Task: estimate the DFT-PBEsol result for Al3In2BN6 [P1].
Answer: cell volume per atom 10.9 Å^3/atom

Q: What does PET-OMat-S+D3(BJ) (machine-learned potential) give for O$_{5}$TaV [P2$_{1}$/m]?
A: The cell volume per atom is 12.1 Å^3/atom.
In the lab, O5TaV (Pnma) shows a volume of 16.19 Å³/atom (diffraction).